Computed values

PBE run on TaW, (010)-oriented slab, about 12 Å thick ({110} on the underlying cubic axes), with Mo for the outermost Ta finished: E_vac − EF = 4.54 eV
RPBE run on hcp metallic silver (0001), 4.7 Å film finished: E_vac − EF = 4.39 eV; vs experiment: Ag (Fm-3m): work function 4.3 eV (approximate)
PBE run on NiFe [C2/m] finished: volume = 11.3 Å3/atom; vs experiment: NiFe (P4/mmm): volume 11.49 Å³/atom (diffraction)
PBEsol run on Be3CdS3Se (11-20) [R3m], 9.0 Å film finished: surface energy per unit area = 0.24 J m⁻²
optB88-vdW run on Cl12Cs3KLa2Li2 [P-4m2] (remark: doubtful: it includes the strain energy of another functional's geometry) finished: E_mix (ref. Cs2LiLaCl6 and K2LiLaCl6, both Fm-3m) = 0.637 meV atom⁻¹
LDA run on Ag2SnTe3 (100) [Imm2], 9.1 Å film (remark: doubtful) finished: E_vac − EF = 5.22 eV
r2SCAN+rVV10 run on Bi3SbSeTe5 [Cm] finished: average interlayer distance d = 10.35 Å
HSE06@PBE run on chalcopyrite CdGeP2 [I-42d] finished: calculated largest spacing between adjacent energy levels near the Fermi level = 1.553 eV, calculated gap between the highest occupied and lowest unoccupied levels = 1.553 eV; vs experiment: band gap 1.8 eV (chalcopyrite, 298 K)
PBEsol run on HgAl2Se4 [C2], Sn substituting for Al (site 2 of 2), under +3% of biaxial strain in the (110) plane, 10% Sn (remark: doubtful: the moment doesn't fit the electron count, so bands are partly filled on this k-mesh) finished: total spin moment per cell = 0.767 μ_B, max. atomic spin moment ms = 0.121 μ_B
HSE06@PBE run on C2HfSi (11-20) [P3m1], 10.1 Å film finished: calculated lowest direct band-gap energy E_dir = 2.043 eV
PBEsol run on B6C3S2Se, freestanding sheet finished: unit-cell edge length a = 4.979 Å, vertical height h between the lowest and highest atoms = 2.870 Å
PBE run on Br2Cu6FI3 [P31m] (remark: doubtful: it includes the strain energy of another functional's geometry) finished: E_mix (ref. Cu2BrI and Cu2FI, both P3m1) = 9.747 meV atom⁻¹
MACE-MPA-0 (machine-learned potential) run on Pb5SeTe4 [R-3m] finished: B0 = 39 GPa
PBE run on C3Hf2Ta [I4/mmm] finished: density of electronic states g(E) within roughly 0.2 eV on either side of the Fermi level = 0.211 states/eV per atom
LDA+U run on cobalt titanium trioxide (0001) [R-3], 14.0 Å film finished: max. atomic spin moment ms = 2.661 μ_B
PBEsol run on BaSr2TiMoO8 [R3m] finished: density = 4.833 g/cm³, average nearest-neighbour interatomic distance = 1.942 Å, unit-cell edge length a = 5.821 Å, c = 20.53 Å, average distance from Ba to its 4 nearest neighbors = 2.640 Å, average distance from Sr to its 4 nearest neighbors = 2.541 Å
PBE run on iridium ditelluride [C2/m] finished: unit-cell edge length a = 20.16 Å, b-axis length = 4.063 Å, c = 5.418 Å, density = 10.05 g/cm³, average nearest-neighbour interatomic distance = 2.657 Å, conventional-cell β = 90.36 degrees; vs experiment: a = 19.945, b = 3.996, c = 5.313 Å (powder XRD, on the paper's own axes); IrTe2 (P-3m1): density 10.3 g/cm³ (X-ray density)
HSE06@PBE run on Pb2SeTe [P-1], (001) surface, 14.5 Å film finished: IP = 4.37 eV
PBE+D3(BJ) run on 3R-CNb2S2 finished: volume = 15.2 Å3/atom; vs experiment: volume 15.76 Å³/atom (diffraction)
WC run on BaAg2SnS4 [I222], (010) surface, 7.1 Å film finished: CBM depth below vacuum = 4.11 eV
LDA run on Ge2SbScTe5 [P3m1], neutral Te vacancy (next to 3 Sc), 36-atom cell (remark: doubtful) finished: total spin moment per cell = 0.000 μ_B
LAK run on AsBrW, freestanding sheet, under +2% of biaxial strain in its plane finished: calculated largest spacing between adjacent energy levels near the Fermi level = 1.165 eV, calculated gap between the highest occupied and lowest unoccupied levels = 1.165 eV
WC run on S2TlY [R-3m] finished: calculated lowest direct band-gap energy E_dir = 2.347 eV
r2SCAN run on CaGe2MgSi2 (11-20) [R3m], 7.7 Å film (remark: doubtful: it includes the strain energy of another functional's geometry) finished: surface energy per unit area = 0.93 J m⁻²